DFT results

Calculations on Ga4NP2As in I-42m with DFT (PBEsol) (remark: without LO-TO splitting) yield a highest Γ-point phonon frequency of 540 cm⁻¹.
With PET-OMAD-S (machine-learned potential), we obtain for TiNbCu3Al3 in P4mm (remark: without LO-TO splitting) a highest Γ-point phonon frequency of 339 cm⁻¹.
With DFT (r2SCAN), we obtain for LaIrAs2 in R-3m (remark: without LO-TO splitting) a highest Γ-point phonon frequency of 215 cm⁻¹.
With HISS, we obtain for V2AlC MAX phase in P63/mmc (remark: without LO-TO splitting) a highest Γ-point phonon frequency of 715 cm⁻¹.
Calculations on Pb<sub>2</sub>CdSSe<sub>2</sub> in No. 44 with SevenNet-l3i5 (machine-learned potential) (remark: without LO-TO splitting) yield a highest Γ-point phonon frequency of 173 cm⁻¹.
With PET-OMat-S (machine-learned potential), we obtain for Zr<sub>2</sub>VRh in No. 123 (remark: without LO-TO splitting) a highest Γ-point phonon frequency of 215 cm⁻¹.
With PET-OMAD-S (machine-learned potential), we obtain for Sc<sub>5</sub>In<sub>3</sub>N<sub>8</sub> in No. 71 (remark: without LO-TO splitting) a highest Γ-point phonon frequency of 600 cm⁻¹.
With rev-vdW-DF2, we obtain for TaPt<sub>2</sub> in No. 71 (remark: without LO-TO splitting) a highest Γ-point phonon frequency of 173 cm⁻¹.
With optPBE-vdW, we obtain for In<sub>3</sub>Ga<sub>2</sub>As<sub>4</sub>Sb in No. 160 (under an applied pressure of 4.5 GPa) (remark: without LO-TO splitting) a highest Γ-point phonon frequency of 261 cm⁻¹.
With MACE-MPA-0 (machine-learned potential), we obtain for Ni<sub>8</sub>SnGe in No. 12 (remark: without LO-TO splitting) a highest Γ-point phonon frequency of 287 cm⁻¹.
Calculations on Co<sub>2</sub>N in No. 58 (+1.6% biaxial strain parallel to (001)) with DFT (PBEsol) (remark: without LO-TO splitting) yield a highest Γ-point phonon frequency of 614 cm⁻¹.
With DFT (r2SCAN), we obtain for Cu3AsTe4 in I-42m (remark: without LO-TO splitting) a highest Γ-point phonon frequency of 193 cm⁻¹.
With DFT (r2SCAN), we obtain for Ag<sub>3</sub>VS<sub>3</sub>Se in No. 160 (remark: without LO-TO splitting) a highest Γ-point phonon frequency of 398 cm⁻¹.
With DFT (PBEsol), we obtain for Zr<sub>2</sub>Ni<sub>4</sub>ZnAl in No. 164 (remark: without LO-TO splitting) a highest Γ-point phonon frequency of 359 cm⁻¹.
With PET-OMat-S (machine-learned potential), we obtain for Ti<sub>3</sub>RhPt<sub>2</sub> in No. 123 (remark: without LO-TO splitting) a highest Γ-point phonon frequency of 257 cm⁻¹.
Calculations on Pb<sub>2</sub>TeBr<sub>2</sub> in No. 166 (at the lattice parameters of Pb<sub>2</sub>SeBr<sub>2</sub>) with r²SCAN+rVV10 (remark: without LO-TO splitting) yield a highest Γ-point phonon frequency of 148 cm⁻¹.
Calculations on InN in No. 216 (ε<sub>biax</sub> = -4.5% in the (110) plane, all other strains zero) with DFT (PBEsol) (remark: without LO-TO splitting) yield a highest Γ-point phonon frequency of 536 cm⁻¹. As measured, InN (F-43m) has a highest zone-centre phonon of 457 cm⁻¹ (film, Raman scattering).
With DFT (PBEsol), we obtain for NbAl in P-6m2 (remark: without LO-TO splitting) a highest Γ-point phonon frequency of 341 cm⁻¹.
With CHGNet 0.3.0 (machine-learned potential), we obtain for WO3 in Pm-3m (+6.75% shear strain between [001] and [110]) (remark: without LO-TO splitting) a highest Γ-point phonon frequency of 543 cm⁻¹.
With HISS, we obtain for V<sub>2</sub>PtSi<sub>2</sub> in No. 71 (remark: without LO-TO splitting) a highest Γ-point phonon frequency of 546 cm⁻¹.
With hybrid DFT (HSE06), we obtain for Sc4Al3GaO12 in P-1 (remark: without LO-TO splitting) a highest Γ-point phonon frequency of 727 cm⁻¹.
Calculations on B33 NiTi in No. 63 with hybrid DFT (HSE06) (remark: without LO-TO splitting) yield a highest Γ-point phonon frequency of 259 cm⁻¹.
Calculations on AcCuTeO<sub>6</sub> in No. 149 with hybrid DFT (HSE06) (remark: without LO-TO splitting) yield a highest Γ-point phonon frequency of 731 cm⁻¹.
Calculations on Mg<sub>4</sub>RhPd<sub>2</sub>Au in No. 166 (-1% [0001] uniaxial strain) with DFT (PBEsol) (remark: without LO-TO splitting) yield a highest Γ-point phonon frequency of 308 cm⁻¹.
Calculations on SrBi<sub>2</sub>O<sub>4</sub> in No. 12 (-0.75% biaxial strain parallel to (100)) with r²SCAN+D3(BJ) (remark: without LO-TO splitting) yield a highest Γ-point phonon frequency of 678 cm⁻¹.
With rev-vdW-DF2, we obtain for CdI2-type HfS<sub>2</sub> (-1.5% [11-20] uniaxial strain) (remark: without LO-TO splitting) a highest Γ-point phonon frequency of 332 cm⁻¹. Measurements on unstrained HfS2 (P-3m1) find a highest zone-centre phonon of 338 cm⁻¹ (Raman at room temperature).
Calculations on Rb<sub>2</sub>MgSiSe<sub>4</sub> in No. 121 (at the lattice parameters of Rb<sub>2</sub>MgSiS<sub>4</sub>) with hybrid DFT (HSE06) (remark: without LO-TO splitting) yield a highest Γ-point phonon frequency of 441 cm⁻¹.
Calculations on LiSbTe<sub>2</sub> in No. 99 with DFT (PBEsol) (remark: without LO-TO splitting) yield a highest Γ-point phonon frequency of 189 cm⁻¹.
Calculations on Na<sub>2</sub>LaYSe<sub>4</sub> in No. 10 with MACE-MPA-0 (machine-learned potential) (remark: without LO-TO splitting) yield a highest Γ-point phonon frequency of 200 cm⁻¹.
Calculations on HfMoS4 in Pm with optB88-vdW (remark: without LO-TO splitting) yield a highest Γ-point phonon frequency of 381 cm⁻¹.
Calculations on NiSi in No. 59 with DFT (r2SCAN) (remark: without LO-TO splitting) yield a highest Γ-point phonon frequency of 422 cm⁻¹. In the lab, NiSi (Pnma) shows a highest zone-centre phonon of 398 cm⁻¹ (film, Raman scattering at room temperature).
With r²SCAN+D3(BJ)-ATM, we obtain for SrLaAsS in No. 160 (under +5.4% shear between [11-20] and [0001]) (remark: without LO-TO splitting) a highest Γ-point phonon frequency of 224 cm⁻¹.